First-principles data

1. W₂Nb₃C₅ in P-6m2, using the W₂Mo₃C₅ cell parameters: DFT-PBEsol theoretical energy gap 0.00 eV
2. Cs₂Na₂HfSe₃S in P1: rev-vdW-DF2 theoretical energy gap 2.47 eV
3. Rb₂TlSbO₄ in Imm2, using the Rb₂TlPO₄ cell parameters: PBEsol0 theoretical energy gap 4.68 eV
4. HfZrS3Se in Cm: HSE06+D3(BJ) theoretical energy gap 1.26 eV
5. ScW₂B₄ in Immm: DFT-r2SCAN theoretical energy gap 0.00 eV
6. Na₂InGaH₄ in Amm2, +2.4% [001] uniaxial strain: DFT-PBEsol theoretical energy gap 0.80 eV
7. Ta₂WMo in Fm-3m: DFT-r2SCAN theoretical energy gap 0.00 eV
8. Ba₂Sr₂Ti₂Te₇Se in P1: GW (G0W0@r2SCAN) theoretical energy gap 2.38 eV
9. BaHfAs₂O₈ in C2/m: QSGW theoretical energy gap 8.02 eV
10. SnGeSi4 in I-4m2, -0.75% biaxial strain in the (001) plane: DFT (LDA) theoretical energy gap 0.20 eV
11. Ag5Al3 in Cmmm: MS1 theoretical energy gap 0.00 eV
12. SrCaZnBiAs in Cmc2₁: HISS theoretical energy gap 1.07 eV
13. SnGe₃O₆ in R3: DFT-HSE06 theoretical energy gap 3.94 eV
14. Rb2Na2SeTe in P4mm: DFT-HSE06 theoretical energy gap 2.69 eV
15. CdSnPSb in I2₁2₁2₁: TPSSh (remark: doubtful: the gap is so narrow that the bands may be crossed or inverted) theoretical energy gap 0.11 eV
16. MgHg₄STe₄ in I-4m2, -1.5% equibiaxial strain in (001): B3PW91 theoretical energy gap 0.73 eV
17. PbO2 in Pnnm, at 4.5 GPa: HISS theoretical energy gap 1.32 eV [measured: PbO2 (β, P42/mnm) at ambient pressure: optical gap 1.7 eV]
18. PbO in Pnma, -3% equibiaxial strain in (100): DFT-HSE06 theoretical energy gap 2.40 eV [measured: unstrained PbO (litharge (α, tetragonal), P4/nmm): band gap 1.9 eV]
19. TaTi₃Si₄ in Pm: DFT-HSE06 theoretical energy gap 0.00 eV
20. Mg₂Hg₃Se₃Te₂ in R3m, +3% (0001) biaxial strain, out-of-plane dimension fixed: B3PW91 theoretical energy gap 0.30 eV
21. CaCu₂GaAl in I-4m2: DFT-HSE06 theoretical energy gap 0.00 eV
22. KAg₂SbCl₆ in R-3: DFT-HSE06 theoretical energy gap 4.18 eV
23. TiGe₂O₆ in P-31m: DFT-HSE06 theoretical energy gap 3.75 eV
24. CoPt2Ni in C2/m: rev-vdW-DF2 theoretical energy gap 0.00 eV
25. pyrite-type ZnO₂: AM05 theoretical energy gap 2.29 eV [measured: ZnO2 (Pa-3): band gap 4.6 eV (nanostructure, optical absorption)]
26. ZrTiGe₂O₈ in Immm: DFT-HSE06 theoretical energy gap 3.15 eV
27. TaW₂ in Fd-3m, using the TaV₂ cell parameters: AM05 theoretical energy gap 0.00 eV
28. ScAgCuAl in F-43m: DFT-PBEsol theoretical energy gap 0.00 eV
29. Au₃NbSe₂Te₂ in Cmm2: DD-r2SCANH theoretical energy gap 1.56 eV
30. Sr₂Zn₂OSe₂F₂ in I4/mmm, using the Ba₂Zn₂OSe₂F₂ cell parameters: DFT-HSE06 theoretical energy gap 3.21 eV
31. CsRb2Au3Bi2 in R-3m: GW (G0W0@r2SCAN) theoretical energy gap 1.56 eV
32. SrCdF₄ in I4₁/a, using the SrZnF₄ cell parameters: DFT-HSE06 theoretical energy gap 6.55 eV